## rhombohedral Bi1 Mn1 O6 Ru2 (space group #146)
DFT (PBEsol) results
highest spin magnetic moment among all atomic sites: 2.721 μB

## 2H-copper gallium oxide (space group #194)
PET-OMAD-S (machine-learned potential) results
volume: 10.9 Å³/atom
observed: CuGaO2 (R-3m): volume = 11.32 Å³/atom (diffraction)

## L10 NiCu (space group #123)
DFT (PBE) results
remark: doubtful
D(E) averaged from about 0.2 eV below to about 0.2 eV above E_F: 1.121 states/eV per atom

## orthorhombic tridymite (silicon dioxide) (space group #20), (110) facet, 8.7 Å thick
HSE06@PBE results
computed minimum direct band gap: 7.175 eV
observed: bulk SiO2 (P42/mnm): optical gap = 8.75 eV (single crystal, 290 K, optical absorption threshold)

## B3 beryllium selenide, H_i⁰, cell size N_atoms = 54
r2SCAN meta-GGA results
computed largest spacing between adjacent energy levels near the Fermi level: 1.366 eV
computed occupied-unoccupied gap: 0.528 eV
observed: undoped BeSe (F-43m): band gap = 4.2 eV

## monoclinic Cu2 In1 O4 Sc1 (space group #12)
MS2 results
remark: doubtful: it includes the strain energy of another functional's geometry
ΔE_f: -1.84 eV atom⁻¹

## CdAl2 (space group Immm)
MACE-MPA-0 (machine-learned potential) results
remark: doubtful: it relaxed to a cell whose proportions differ from the given one's by over 8%
K_0: 55 GPa

## HfO2 (space group Pca21)
DFT (PBE) results
computed minimum direct band gap: 4.648 eV
observed: HfO2 (monoclinic, P21/c): smallest direct gap = 5.61 eV (powder, 300 K, diffuse reflectance)

## cubic zinc telluride(110) surface, 10.9 Å thick
WC results
remark: doubtful: it includes the strain energy of another functional's geometry
γ_surf: 0.40 J m-2
observed: surface energy = 0.56 J/m² ((110) face, fracture energy, fracture experiments)

## YScInN3, (010) film, about 7 Å thick (on the ordered crystal's own axes)
HSEsol results
electron affinity: 2.31 eV

## rhombohedral Al1 Zn1(11-20) surface (space group #166), 4.3 Å thick
WC results
work function: 4.23 eV

## trigonal zinc tin arsenide (space group #156), Zn_i⁰, cell size N_atoms = 36
HSE06@PBE results
net spin magnetic moment per cell: 1.944 μB
highest spin magnetic moment among all atomic sites: 0.073 μB